Calculated properties

Task: estimate the r²SCAN result for SrRhNiBi2 (P4/nmm).
Answer: volume 23.3 Å³/atom

Q: What does r2SCAN+SOC give for ZrCuGa (#194)?
A: The volume is 16.5 Å³/atom.

Task: estimate the r²SCAN result for Sc2RuCu (#225).
Answer: volume 16.5 Å³/atom

Task: estimate the PBEsol result for Ti4Mn3Rh (#123).
Answer: volume 13.1 Å³/atom

Q: What does rev-vdW-DF2 give for WNbSe2S2 (P-6m2) (2 + 2 superlattice)?
A: The volume is 19.8 Å³/atom.

Task: estimate the PET-OMat-S (machine-learned potential) result for CsNaZn2AsP (#6) (SL with (m, n) = (2, 2)).
Answer: volume 26.2 Å³/atom

Task: estimate the PBEsol result for AmI3 (#176).
Answer: volume 36.1 Å³/atom

Task: estimate the PBEsol result for Cs2AuCuSe2 (#12).
Answer: volume 36.8 Å³/atom

Q: What does MACE-MPA-0 (machine-learned potential) give for Hf2TaNbCr8 (#115) (SL with (m, n) = (2, 2))?
A: The volume is 14.6 Å³/atom.

Q: What does HSE06 give for Cs2Tl2NiPdSe4 (#31) (SL with (m, n) = (2, 2))?
A: The volume is 30.6 Å³/atom.

Task: estimate the MACE-MPA-0 (machine-learned potential) result for WC-type MoP.
Answer: volume 14.2 Å³/atom
When it is measured, the volume is 14.35 Å³/atom (diffraction).

Q: What does r²SCAN give for ordered TaAs0.5P0.5 (#25) (SL with (m, n) = (4, 4))?
A: The volume is 16.6 Å³/atom.

Q: What does PBEsol give for Nb2Ru4TiAl (#123) (SL with (m, n) = (2, 2))?
A: The volume is 14.6 Å³/atom.

Task: estimate the LDA result for CoNi (P4/nmm) (4 + 4 superlattice).
Answer: volume 10.0 Å³/atom

Task: estimate the EAM (force field) result for Co4NiAg (#38).
Answer: volume 12.3 Å³/atom

Q: What does PBEsol give for Y2Ni2Cu2ZnCd (#6) (SL with (m, n) = (1, 1))?
A: The volume is 17.1 Å³/atom.

Task: estimate the r²SCAN result for ScCoBC (#25) (SL with (m, n) = (3, 3)).
Answer: volume 11.1 Å³/atom

Task: estimate the HSE06 result for Ba3PtAu8 (R-3m).
Answer: volume 23.0 Å³/atom

Q: What does rMS-RPBEl give for Ti4CO2N (#123) (SL with (m, n) = (2, 2))?
A: The volume is 9.9 Å³/atom.

Q: What does r²SCAN give for Co2ZrSiGe (Cmme) (2 + 2 superlattice)?
A: The volume is 13.8 Å³/atom.

Q: What does PBEsol give for Ag2AsPSe2 (P21/m) (1 + 1 superlattice)?
A: The volume is 23.4 Å³/atom.

Q: What does PBEsol give for Ba2CPNIBr (#6) (SL with (m, n) = (2, 2))?
A: The volume is 31.2 Å³/atom.

Q: What does SCAN+rVV10 give for Nb2C (#164)?
A: The volume is 14.0 Å³/atom.

Task: estimate the r²SCAN result for Cu2SnSTe2 (#44).
Answer: volume 25.6 Å³/atom

Task: estimate the PBEsol result for ordered Ba0.5Sr0.5O (#164) (SL with (m, n) = (2, 2)).
Answer: volume 18.2 Å³/atom

Task: estimate the PBEsol result for Hf2Ir3Ni3 (#47).
Answer: volume 13.9 Å³/atom

Task: estimate the HSE06 result for BaSrAu3Al4As (#25) (SL with (m, n) = (1, 1)).
Answer: volume 22.1 Å³/atom

Task: estimate the MACE-MPA-0 (machine-learned potential) result for ZnSnAsP (#81) (SL with (m, n) = (2, 2)).
Answer: volume 24.7 Å³/atom

Task: estimate the PBEsol result for A15 V3Sn (Pm-3n).
Answer: volume 14.7 Å³/atom
As measured, it has a volume of 15.35 Å³/atom (diffraction).

Task: estimate the PET-MAD-S 1.6 (machine-learned potential) result for ordered WSi0.5Ge1.5 (#38).
Answer: volume 14.6 Å³/atom

Task: estimate the r2SCAN+rVV10 result for ordered Mg0.5Zn0.5S (#156) (SL with (m, n) = (2, 2)).
Answer: volume 20.9 Å³/atom

Task: estimate the PET-OMAD-S (machine-learned potential) result for Cu4Ge2Se3S3 (#25) (SL with (m, n) = (2, 2)).
Answer: volume 19.5 Å³/atom